r2SCAN run on rhombohedral Ga6ON5 (space group R3m, rhombohedral) finished: bulk modulus = 184 GPa
r2SCAN run on orthorhombic YGaAs2 (space group Pna21, orthorhombic) finished: bulk modulus = 58 GPa
r²SCAN+rVV10 run on rhombohedral ordered Sn0.75Ge0.25O (space group R3, rhombohedral) finished: bulk modulus = 38 GPa
r2SCAN run on rhombohedral Ca6FeN5 (space group R3c, rhombohedral) finished: bulk modulus = 60 GPa
r2SCAN run on monoclinic silver bismuth sulphide (AgBiS2) (space group C2/c, monoclinic) finished: bulk modulus = 42 GPa
r2SCAN run on tetragonal Sc4GeS3 (space group I4/mmm, tetragonal) finished: bulk modulus = 98 GPa
r²SCAN+U run on monoclinic GdTiMoO6 (space group P21/c, monoclinic) finished: bulk modulus = 176 GPa
r²SCAN+rVV10 run on orthorhombic In2GaN3 (space group Cmc21, orthorhombic) finished: bulk modulus = 161 GPa
r²SCAN+rVV10 run on rhombohedral CsRb2TlRe4Te10 (space group R3, rhombohedral) finished: bulk modulus = 18 GPa
PBEsol run on tetragonal TiNbRu4Ga2 (space group P4/mmm, tetragonal) finished: bulk modulus = 244 GPa
r2SCAN run on trigonal Sc3P2S (space group P-3m1, trigonal) finished: bulk modulus = 101 GPa
r²SCAN+U run on ilmenite-type CuVO3 (space group R-3, rhombohedral) finished: bulk modulus = 167 GPa
r2SCAN run on cubic Cs2NaP3O6S3 (space group P213, cubic) finished: bulk modulus = 17 GPa
r2SCAN run on triclinic KBaSr2Bi4O12 (space group P1, triclinic) finished: bulk modulus = 116 GPa
r2SCAN run on orthorhombic Pd5Au2In2 (space group Cmcm, orthorhombic) finished: bulk modulus = 157 GPa
r2SCAN run on tetragonal CaGd2ThAs4 (space group I4/mmm, tetragonal) finished: bulk modulus = 76 GPa
r²SCAN+U run on orthorhombic Mn2PtO6 (space group Pnnm, orthorhombic) finished: bulk modulus = 233 GPa
r²SCAN+D4 run on AuSe (space group C2/m) finished: bulk modulus = 29 GPa
PBEsol run on Mg4RhAu6Ga6 (space group Im-3m) finished: bulk modulus = 111 GPa
r2SCAN run on TaPdPt2 (space group Pmmn) finished: bulk modulus = 268 GPa
r2SCAN run on orthorhombic ZnNiSe2 (space group Pmm2, orthorhombic) finished: bulk modulus = 59 GPa
r²SCAN+rVV10 run on monoclinic aluminium antimonide (AlSb) (space group Cm, monoclinic) finished: bulk modulus = 50 GPa; vs experiment: AlSb (F-43m): bulk modulus = 59.3 GPa (single crystal, 300 K)
r2SCAN run on Tc5Si3 (space group I4/mcm) finished: bulk modulus = 282 GPa
r²SCAN+rVV10 run on Te7S2 (space group C2) finished: bulk modulus = 19 GPa
r2SCAN run on Ba2Te7O16 (space group P1) finished: bulk modulus = 20 GPa
r2SCAN run on ZrGeO4 (space group I41/a) finished: bulk modulus = 228 GPa; vs experiment: bulk modulus = 238 GPa (high-pressure angle-dispersive powder X-ray diffraction)
r2SCAN run on Ba3Ta6Si4O26 (space group P-62m) finished: bulk modulus = 111 GPa
r2SCAN run on CdIn2SiN4 (space group Pmn21) finished: bulk modulus = 161 GPa
r2SCAN run on orthorhombic LiAl3Si6 (space group Pmma, orthorhombic) finished: bulk modulus = 87 GPa
r2SCAN run on orthorhombic BaBi4Ti2Sn2O15 (space group Cmc21, orthorhombic) finished: bulk modulus = 78 GPa
r2SCAN run on cubic V3W (space group Fm-3m, cubic) finished: bulk modulus = 189 GPa
r²SCAN+rVV10 run on hexagonal ordered Sn0.5Ge0.5Te (space group P63mc, hexagonal) finished: bulk modulus = 30 GPa